First-principles data

Crystal; Symmetry; System; Method; Calculated band gap [eV]; observed
CsClO4; #164; -; HSE06; 7.43; -
TlSc2F7; #12; -; HSE06; 6.09; -
MgBe2Se3; #36; -; r2SCAN+rVV10; 3.54; -
KCdCrO3; #156; -; HSE06; 3.21; -
B20 RuSi; -; -; HSE06; 0.74; band gap = 0.26 eV (electrical transport)
U2O5; #63; -; r2SCAN+U; 1.49; -
AuGa2; #225; -; PBE; 0.00; band gap = 0 eV (CaF2 type, a metal, no gap)
Ga(OH)3·H2O; #7; spin polarization neglected; r2SCAN+U+rVV10; 5.04; -
CdMoO3(SeO3); P21; -; HSE06; 4.71; -
Zr2Nb3Ga3Sn; #193; -; PBE; 0.00; -
CsLiTe; #129; -; r2SCANh; 3.18; -
Cu2TaPN4; #82; -; HSE06; 2.11; -
CuCl2; I-42d; -; r2SCAN+rVV10; 0.78; -
Na5AlSi2O8; C2; -; HSE06; 5.21; -
AgVCl6; #84; -; HSE06; 1.16; -
Cs2RbAlBr6; Fm-3m; start: r²SCAN; GW (G0W0@r2SCAN); 6.37; -